Task: estimate the GGA-PBEsol result for hexagonal Rb2AgAuTe2 [P-6m2, #187].
Answer: bulk modulus 29 GPa

Q: What does PET-OMAD-S (machine-learned potential) give for monoclinic SnPbGe3Si3 [Pm, #6] (under biaxial strain of -1% in the (001) plane)?
A: The energy relative to the unstrained cell is 1.777 meV/atom and the mean in-plane stress, positive in tension is -1.156 GPa.

Q: What does r²SCAN give for orthorhombic Rh3Ga [Fmmm, #69]?
A: The lattice constant a is 5.445 Å, the lattice constant b is 5.443 Å, the lattice constant c is 7.418 Å, the density is 11.44 g/cm³, the mean distance to the nearest neighbour is 2.673 Å and the mean distance from Ga to its 12 nearest neighbours is 2.689 Å.

Q: What does GFN1-xTB (tight binding) give for zinc-blende beryllium telluride (+0.75% [110]/[001] shear strain)?
A: The lowest optical phonon at the zone centre (negative if imaginary) is 627.9 cm⁻¹.

Task: estimate the GGA-PBEsol result for hexagonal cadmium(II) selenide (ε = -2.25% along [11-20], all other strain components zero).
Answer: energy relative to the unstrained cell 3.565 meV/atom and uniaxial stress, positive in tension -1.682 GPa

Q: What does LDA give for Mo2GaC [C2/m] (remark: doubtful: it includes the strain energy of another functional's geometry)?
A: The energy of formation is -0.09 eV per atom.

When unstrained Ba3SrTa2O9 (P63/mmc) is measured, the volume is 16.34 Å³/atom (diffraction).
Task: estimate the HISS result for trigonal Ba3SrTa2O9 [P-3m1, #164] (under biaxial strain of +2.4% in the (10-10) plane).
Answer: volume 15.8 Å³ per atom

Q: What does HSEsol give for tetragonal Sc3ZnAl2 [P4/mmm, #123] (under biaxial strain of +1.5% in the (110) plane)?
A: The density of states within about 0.2 eV of the Fermi level is 0.402 states/eV per atom, the energy relative to the unstrained cell is 5.204 meV/atom and the mean in-plane stress, positive in tension is 2.927 GPa.

When Ga2O3 (beta (monoclinic), C2/m) is measured, a = 12.2 Å (300 K, on the paper's own axes). When unstrained Ga2O3 (β, C2/m) is measured, the density is 5.88 g/cm³ (X-ray density).
Task: estimate the r²SCAN result for beta-Ga2O3 [C2/m] (+1.5% biaxial strain in the (010) plane).
Answer: lattice constant a 12.44 Å, lattice constant b 3.014 Å, lattice constant c 5.895 Å, density 5.801 g/cm³, mean distance to the nearest neighbour 1.873 Å and shortest distance from O to its first shell of neighbours 1.840 Å

Task: estimate the MS-B86bl result for rhombohedral Ti2NiAl3 [R-3m, #166].
Answer: energy of formation -0.48 eV per atom

Task: estimate the LDA result for trigonal Zr2Cu4ZnAl [P-3m1, #164] (lattice parameters set to Zr2Ni4ZnAl values).
Answer: calculated band gap 0.00 eV

Task: estimate the HSEsol result for orthorhombic TaWV2S8 [Pmm2, #25] (under biaxial strain of +0.8% in the (010) plane).
Answer: calculated band gap 0.00 eV